DFT results

* tetragonal CdPbSe2 (space group No. 122): SOGGA (remark: doubtful: the cell is unstable against strain in DFT) C11 51.28 GPa, C12 42.54 GPa, C13 39.90 GPa, C33 39.32 GPa, C44 -0.79 GPa
* Ga2B2N3As (space group P3m1): r2SCAN+rVV10 atomic volume 12.7 Å^3/atom
* tetragonal Ca5Ga4Pb (space group No. 123): PET-OMat-S (machine-learned potential) (remark: doubtful: it relaxed to a cell whose proportions differ from the given one's by over 8%) atomic volume 26.0 Å^3/atom
* triclinic C28H24N2O4S4 (space group No. 2): HSE06+D3(BJ) (remark: doubtful: the cell isn't fully relaxed) me* 2.28 m0
* triclinic C24H16F4I2N2 (space group No. 2), +2.4% uniaxial strain along [010]: rVV10 atomic volume 11.3 Å^3/atom; vs experiment: unstrained C24H16F4I2N2 (P-1): volume = 11.66 Å³/atom (173 K, diffraction)
* monoclinic copper(II) sulfide (CuS) (space group No. 12): DFT-LDA (remark: doubtful: it relaxed to a cell whose proportions differ from the given one's by over 8%) E_form -0.24 eV/atom; vs experiment: CuS (P63/mmc): formation enthalpy = -53.1 kJ/mol (298 K)
* tetragonal F14N2Pd (space group No. 87): HSE06+D3 cell parameter a 6.907 Å, c lattice constant 9.297 Å, mass per unit volume 2.998 g/cm³, mean nearest-neighbour distance 1.557 Å, d_min(Pd–first shell) 1.907 Å, largest Pd–ligand distance in the first coordination shell 1.912 Å
* orthorhombic Cu2O3Sr (space group No. 65), -1.5% uniaxial strain along [001]: HSE06 hybrid DFT calculated E_gap 0.00 eV
* rhombohedral Ag3F3O3Te (space group No. 146): DFT (PBEsol) bulk modulus B 48 GPa
* Zr4N2O5 (space group I4cm): DFT (PBEsol) static εr 26.9
* trigonal Eu2H3I (space group No. 164): HSE06 hybrid DFT magnetization M 2.33 μ_B/atom
* FeTeBr (space group R3m): rVV10 (remark: not the ground state) maximum atom-resolved spin moment 1.159 μB
* Al2Ti2O7 (space group C2/c): r2SCAN meta-GGA (remark: doubtful) direction-averaged hole mass mh (harmonic mean) 2.890 m0
* cubic AgLa2Pb (space group No. 225): PET-OMAD-S (machine-learned potential) E_form -0.50 eV/atom
* rhombohedral BiCo2MgO6 (space group No. 146), -3% biaxial strain in the (0001) plane: PET-OMAD-S (machine-learned potential) strain energy per atom 19.97 meV per atom, mean biaxial stress (tension positive) -10.70 GPa
* Y2Cr2C3 (space group C2/m): PET-OMat-S (machine-learned potential) atomic volume 13.4 Å^3/atom